Calculated properties

compound & space group & system & expt. & method & remark & result \\
\hline
RhInCu$_2$ & Pmm2, no. 25 & - & - & MS-B86bl & doubtful: it includes the strain energy of another functional's geometry & energy of formation 0.00 eV per atom \\
Nb$_2$TaAl & P4/mmm, no. 123 & - & - & r2SCAN & - & elastic Debye temperature 348.3 K \\
MoCo$_3$ & P-6m2, no. 187 & - & MoCo3 (P63/mmc): formation enthalpy = -21.2 kJ/mol (298 K, solid-electrolyte emf data) & r2SCAN & doubtful & energy of formation 0.24 eV per atom \\
MnIr$_3$ & I4/mmm, no. 139 & FM configuration & - & v2-sregTM & - & density of states within about 0.4 eV of the Fermi level 0.919 states/eV per atom; spin polarisation near the Fermi level 24.26 %; largest spin moment on one atom 2.609 μB \\
CuHg$_2$GaTe$_4$ & I-42m, no. 121 & - & - & PET-OMat-S (machine-learned potential) & - & shear modulus (Hill average) 16.82 GPa; Young's modulus (Hill average) 44.12 GPa; elastic constant C11 52.69 GPa; elastic constant C12 30.87 GPa; elastic constant C13 33.15 GPa; elastic constant C33 51.68 GPa \\
CdMgS$_2$ & Cmc2$_1$, no. 36 & - & - & HSE06 & - & calculated band gap 2.23 eV \\
Ni7Si & Fm-3m & - & - & AM05 & doubtful: it includes the strain energy of another functional's geometry & energy of formation -0.25 eV per atom \\
Mg$_2$TaN$_3$ & C2/c, no. 15 & -1.5% [010] uniaxial strain & - & HSE06 & - & calculated band gap 2.66 eV \\
NbRuCo$_4$ & F-43m, no. 216 & (111) plane strained biaxially by +1.5% & - & LDA & - & density of states within about 0.2 eV of the Fermi level 1.651 states/eV per atom; spin polarisation near the Fermi level -33.08 %; largest spin moment on one atom 1.022 μB \\
SrCu$_6$F$_8$ & R-3, no. 148 & - & - & PBEsol & - & mean electron mass 1.09 electron masses \\
Li$_3$VO$_4$ (lithium orthovanadate) & P2/c, no. 13 & -1% [010] uniaxial strain & unstrained Li3VO4 (Pmn21): optical gap = 3.87 eV (single crystal, UV-visible transmission edge) & HSE06 & - & calculated band gap 3.75 eV \\
Hf2Cu2PbSiAs2 & P-4m2 & - & - & HSE06 & - & density of states within about 0.2 eV of the Fermi level 0.087 states/eV per atom \\
LaMnGe & P4/nmm, no. 129 & +1% [001] uniaxial strain & - & PBEsol+DMFT & - & largest lasting moment of a d shell in the paramagnet 2.528 μB; largest instantaneous moment of a d shell 2.999 μB \\
NiVO$_4$ & Imma, no. 74 & (001) plane strained biaxially by +1.2% & - & GAM & - & net moment 0.23 μB per atom \\
Al$_2$TiO$_5$ (aluminium titanate) & Pnnm, no. 58 & (010) plane strained biaxially by +1% & - & r2SCAN & doubtful & hole mass (harmonic mean over directions) 3.827 m_e \\
ScAl4N5 & Imm2 & - & - & N12 & - & mean electron mass 0.53 electron masses \\